Within PET-OMAD-S (machine-learned potential), L12 ScAl3 (Pm-3m) (-1.5% biaxial strain in the (110) plane) is found to have a ΔE vs. the undeformed cell of 4.720 meV per atom and an average in-plane normal stress (+ tensile, − compressive) of -3.032 GPa.

When Ag (Fm-3m) is measured, the volume is 17.05 Å³/atom (293 K, diffraction). Within GGA-PBE, fcc Ag is found to have an atomic volume of 17.8 Å³/atom.

rock-salt HfC (Fm-3m) (-1.5% uniaxial strain along [001]) was studied in GGA-PBEsol, where its theoretical band gap Eg equals 0.00 eV.

Within LDA, hcp Zn (P63/mmc) (at 4 GPa) is found to have an electronic density of states near the Fermi level (within about 0.2 eV) of 0.188 states/eV per atom and an average Fermi velocity of 14.61 10⁵ m/s.

Hg₂ZnTe₃ (I4̄m2) was studied in PET-OMAD-S (machine-learned potential), where its elastic tensor component C44 equals 21.90 GPa, its Poisson's ratio νH in the Hill approximation equals 0.346, its aggregate compressional wave velocity VP equals 2.942 km/s, its transverse acoustic velocity vT in polycrystalline form equals 1.429 km/s and its Debye temperature from elastic constants equals 150.1 K.

Measurements on unstrained ZnS (β, F-43m) find a band gap of 3.6 eV (0 K). Within GW (G0W0@PBE), zincblende ZnS (-1.5% uniaxial strain along [111]) is found to have a theoretical direct band gap of 3.342 eV.

Within LDA, NaSbF₆ (Fm3̄m) (-1.5% uniaxial strain along [111]) (remark: doubtful) is found to have a directional harmonic mean hole mass ⟨1/mh*⟩⁻¹ of 4.203 mₑ.

MgO (Fm3̄m) (+0.8% uniaxial strain along [001]) was studied in PBE+D3, where its electron band mass equals 0.35 mₑ.